Computed values

compound	space group	system	method	remark	result	observed
copper iron diselenide (CuFeSe2)	P3m1	-	DFT (LDA)	doubtful: it includes the strain energy of another functional's geometry	E_form 0.0 eV atom⁻¹	-
Ga4SbAs3	P-43m	[110] axis strained uniaxially by +3%	DFT-PBEsol	-	ρ_calc 5.301 g/cc; mean nearest-neighbour (NN) spacing 2.490 angstrom; min. Ga–1NN distance 2.476 angstrom; d_max from Ga to its first coordination shell 2.611 angstrom; mean ε_trans -0.713 %	-
K4Sb2O5	Amm2	[001] axis strained uniaxially by -2.4%	DFT-PBE	doubtful	strain energy E_s 1.632 meV per atom	-
GeSiO4	P21	under an applied pressure of 3 GPa	DFT-PBEsol	-	CBM effective mass 0.51 m₀	-
Sc2AlInN4	Imma	Imma atomic arrangement with 62% mixed pairs	PET-MAD-S 1.6 (machine-learned potential)	-	Hill shear modulus 143.8 GPa; aggregate Young's modulus Y (VRH) 350.4 GPa; highest zone-center phonon frequency of the computed cell 708.0 1/cm; energy relative to the ordered P2/m structure 17.48 meV per atom	-
rock-salt AgCl	Fm-3m	-0.75% uniaxial strain along [110]	DFT-PBEsol	-	volume per atom 20 Å^3/atom	unstrained AgCl (Fm-3m): volume = 21.33 Å³/atom (diffraction)
Al2GaAs3	I-4m2	-	HSE06@PBE	-	calculated minimum direct energy gap 2.115 eV	-
CsCl-type ThBi	-	with the lattice vectors of ThSb	DFT-r2SCAN	without LO-TO splitting	ω_max(Γ) 110 1/cm	-
GeSi5N8	I-4	[110] axis strained uniaxially by -0.75%	GFN1-xTB (tight binding)	-	calculated E_g 3.7 eV	-
Ga2NSb	P-4m2	-	PBEsol+D3(BJ)	-	Fermi velocity averaged over the Fermi surface 6.372 10⁵ m/s	-
RuMoN2	R-3m	-	PET-OMat-S (machine-learned potential)	-	E_form 0.3 eV atom⁻¹	-
GeBi2S4	I-4m2	-	DFT-PBEsol	-	ρ_calc 6.137 g/cc; mean nearest-neighbour (NN) spacing 2.716 angstrom; lattice parameter a 5.542 angstrom; c-axis lattice parameter 10.90 angstrom; average of the 6 shortest interatomic distances from the Bi site 2.781 angstrom	-
SnSi3CGe3	Cm	-	PET-OMAD-S (machine-learned potential)	-	volume per atom 19 Å^3/atom	-
wurtzite AlSb	P63mc	-0.75% biaxial strain in the (0001) plane	DFT-PBEsol	-	relative change in the (0001) interplanar spacing 0.379 %	-
TaRu	P4/mmm	[100] axis strained uniaxially by +1.2%	PET-OMAD-S (machine-learned potential)	-	strain energy E_s 1.385 meV per atom; tension-positive uniaxial stress 2.365 GPa	-
Cd3ZnS3Se	R3m	-	PET-OMAD-S (machine-learned potential)	-	Hill shear modulus 19.82 GPa; aggregate Young's modulus Y (VRH) 53.64 GPa; elastic stiffness coefficient c11 92.34 GPa; elastic stiffness coefficient c12 46.40 GPa; elastic stiffness coefficient c13 42.57 GPa; elastic stiffness coefficient c33 99.84 GPa	-
InGaAs2	Cm	-	PET-MAD-S 1.6 (machine-learned potential)	-	E_form -0.4 eV atom⁻¹	-
Al2NP	P3m1	-	PET-OMAD-S (machine-learned potential)	-	lowest optical-branch frequency at the BZ center (negative for an imaginary mode) 53.30 1/cm	-
nickel(II) selenide (NiSe)	F-43m	-	DFT-PBEsol	-	DOS within ~0.2 eV of E_F 0.970 states/eV per atom; Fermi velocity averaged over the Fermi surface 5.465 10⁵ m/s; Hill shear modulus 11.23 GPa; aggregate Young's modulus Y (VRH) 32.52 GPa; elastic stiffness coefficient c11 113.6 GPa; elastic stiffness coefficient c12 98.69 GPa	-
Ni7Au	P4/mmm	-4.5% (001) biaxial strain, out-of-plane dimension fixed	DFT-PBE	-	mean nearest-neighbour (NN) spacing 2.409 angstrom; min. Ni–1NN distance 2.362 angstrom; d_max from Ni to its first coordination shell 2.564 angstrom	-
SnHfO3	I4/m	-	DFT-PBE	-	CBM effective mass 0.41 m₀	-
TiSnS4	Imma	-	LDA (VWN)	-	calculated E_g 0.0 eV	-
CoPt	Pm-3m	-	EAM (force field)	doubtful: the cell is unstable against strain in DFT	Hill shear modulus 40.95 GPa; aggregate Young's modulus Y (VRH) 116.0 GPa; elastic stiffness coefficient c11 245.6 GPa; elastic stiffness coefficient c12 226.7 GPa; elastic stiffness coefficient c44 95.85 GPa	CoPt (phase not stated): Young's modulus = 196.13 GPa (tempered after quenching, partly ordered)
MgHgZnS3	P3m1	(0001)-plane biaxial strain: -1.6%	DFT-PBEsol	doubtful	static dielectric constant 11	-